DFT results

At the DFT (r2SCAN) level, ordered Mg0.25Zn0.75Pt (I4/mmm) shows a volume of 14 Å³/atom. According to PET-OMAD-S (machine-learned potential), modified spinel Zn2SiO4 (+1.5% biaxial strain in the (001) plane) has a volume of 10 Å³/atom. As measured, unstrained Zn2SiO4 (Imma) has a volume of 9.90 Å³/atom (diffraction). At the hybrid DFT (HSE06) level, IrNiCu3Al5 (P4mm) shows a volume of 13 Å³/atom. According to r2SCAN+rVV10, C3S8 (P-1) (at 1.5 GPa) has a volume of 19 Å³/atom. Experimentally, C3S8 (P-1) at ambient pressure has a volume of 20.98 Å³/atom (diffraction). According to DFT (r2SCAN), In2AlSe4 (I-4) (-1.5% biaxial strain in the (001) plane) has a volume of 29 Å³/atom. According to DFT (r2SCAN), Y3Ru4Sb (R-3m) has a volume of 19 Å³/atom. According to DFT (PBEsol), Co2O3 (Cmcm) (remark: not the ground state) has a volume of 8 Å³/atom. At the DFT (r2SCAN) level, ordered Zn0.6Hg0.4S0.8Te0.2 (Imm2) shows a volume of 24 Å³/atom. At the PET-MAD-S 1.6 (machine-learned potential) level, Ag5Zn3 (P4/mmm) shows a volume of 16 Å³/atom. According to DFT (PBEsol), NbO2 (I4_1/amd) (-3% biaxial strain in the (001) plane) has a volume of 11 Å³/atom. As measured, unstrained NbO2 (I41/a) has a volume of 11.69 Å³/atom (diffraction). At the vdW-DF-cx level, Zr3SSe3Te2 (P3m1) (-1.2% biaxial strain in the (0001) plane) shows a volume of 25 Å³/atom. According to DFT (PBEsol), Mg4Ag3Ge (R-3m) has a volume of 18 Å³/atom. At the DFT (r2SCAN) level, VO2 (P2_1/c) shows a volume of 9 Å³/atom. When it is measured, the volume is 9.79 Å³/atom (diffraction). At the MACE-MPA-0 (machine-learned potential) level, Co2NiGa (P4/mmm) shows a volume of 12 Å³/atom. According to DFT (LDA), C19H14F6N2 (P-1) (at 0.5 GPa) has a volume of 9 Å³/atom. In experiments on C19H14F6N2 (P-1) at ambient pressure, the volume is 10.38 Å³/atom (90 K, diffraction). According to DFT (r2SCAN), BaLaFeAsO6 (Cm) has a volume of 12 Å³/atom.